First-principles data

compound & symmetry & system & method & remark & result & experiment \\
\hline
InGa$_{3}$Se$_{3}$S & P3m1 & P = 3 GPa & PBE+D3(BJ) & - & lowest zone-centre optic mode frequency (negative when imaginary) 32.95 1/cm & - \\
CaAuNiP$_{2}$ & I-4m2 & - & GGA-PBE & - & DOS near E$_{F}$ (about ±0.2 eV) 0.277 states/eV per atom & - \\
hcp Ni & P63/mmc & - & r2SCAN meta-GGA & - & magnetization M 0.7 Bohr magnetons per atom & Ni (fcc, Fm-3m): saturation moment per atom = 0.615 μB (0 K) \\
SnGe$_{5}$ & P3m1 & - & DFT-LDA & doubtful: it includes the strain energy of another functional's geometry & E$_{f}$ 0.1 eV per atom & - \\
Hg$_{2}$SSe & R-3m & - & r2SCAN meta-GGA & - & atomic volume 22 Å³ per atom & - \\
CdZnSSe & Pmm2 & biaxial ε$_{∥}$ = +1.5%, (100) plane & r2SCAN meta-GGA & - & lowest zone-centre optic mode frequency (negative when imaginary) 62.69 1/cm & - \\
Ba$_{2}$CaMoO$_{6}$ & I4/m & - & GGA-PBE & - & calculated E$_{g}$ (direct) 2.321 eV & - \\
GeAsSe & - & two-dimensional structure, +2% in-plane uniaxial strain perpendicular to the shortest lattice vector & GGA-PBEsol & - & VBM depth below vacuum 5.7 eV & - \\
alpha-quartz SiO2 & P3221 & - & DFT-LDA & - & atomic volume 12 Å³ per atom & volume = 12.55 Å³/atom (diffraction) \\
anatase (TiO$_{2}$) & - & biaxial ε$_{∥}$ = -0.75%, (001) plane & GGA-PBEsol & - & strain along the (001) plane normal 1.204 % & - \\
WMoPt$_{3}$Al$_{7}$ & P312 & biaxial ε$_{∥}$ = -1.5%, (11-20) plane & GGA-PBE & - & atomic volume 15 Å³ per atom & - \\
BaSrZr$_{2}$O$_{6}$ & P4/mmm & P = 3 GPa & rigid-ion Morse (force field) & - & atomic volume 14 Å³ per atom & - \\
CaSc$_{2}$HfO$_{6}$ & R32 & - & vdW-DF-cx & - & harmonic mean of the directional hole effective masses 0.785 m₀ & - \\
w-BN & P6$_{3}$mc & ε_[0001] = -1.5%, uniaxial & PBEsol+D3(BJ) & - & atomic volume 6 Å³ per atom & unstrained BN (F-43m): volume = 5.91 Å³/atom (diffraction) \\
Fe4PtNi3 & Cmmm & - & MACE-MPA-0 (machine-learned potential) & - & arithmetic mean of the Voigt and Reuss shear moduli 76.77 GPa; VRH Young's modulus 201.9 GPa & - \\
KGdRu$_{2}$S$_{6}$ & P4/mmm & - & PET-OMat-S (machine-learned potential) & - & lowest zone-centre optic mode frequency (negative when imaginary) -67.03 1/cm & - \\
BaSrTi$_{2}$O$_{6}$ & P4/mmm & ε$_{biax}$ = +2.4% in the (100) plane, all other strains zero & PET-OMAD-S (machine-learned potential) & - & ΔE vs. the undeformed cell 16.72 meV atom⁻¹; mean in-plane stress (negative in compression) 8.646 GPa & - \\
TiV$_{3}$O$_{8}$ & P2/m & - & SevenNet-0 (machine-learned potential) & - & compression modulus 223 GPa & - \\
BC8 Ge & - & P = 4 GPa & r2SCAN meta-GGA & - & atomic volume 20 Å³ per atom & Ge (Fd-3m) at ambient pressure: volume = 22.63 Å³/atom (298 K, diffraction) \\
Zr2Ni8AgGa & R3m & -2% biaxial strain in the (0001) plane & GGA-PBE & - & lattice constant a 4.732 Å; lattice constant c 23.99 Å; ρ 8.882 g/cm^3; mean nearest-neighbour (NN) spacing 2.503 Å; shortest Zr–X distance (X in the first shell) 2.774 Å; maximum first-shell Zr–neighbour separation r$_{max}$ 2.967 Å & - \\
CaZn$_{2}$PAs & P2/m & - & GGA-PBEsol & - & lattice constant a 4.519 Å; unit-cell edge length b 3.854 Å; lattice constant c 6.142 Å; ρ 4.338 g/cm^3; mean nearest-neighbour (NN) spacing 2.504 Å; cell angle beta (conventional cell) 97.98 degrees & - \\
Sn4S5Se3 & Pm & Pm order with 50% unlike pairs & HSEsol & - & calculated energy band gap 1.3 eV & SnS1.25Se0.75 (alloy, P-3m1): optical gap = 1.71 eV (300 K, piezoreflectance) \\
MoRu2Al & Fm-3m & - & PET-OMat-S (machine-learned potential) & - & atomic volume 14 Å³ per atom & - \\
RbLaS2 & R-3m & - & GGA-PBEsol & - & atomic volume 30 Å³ per atom & volume = 30.54 Å³/atom (293 K, diffraction) \\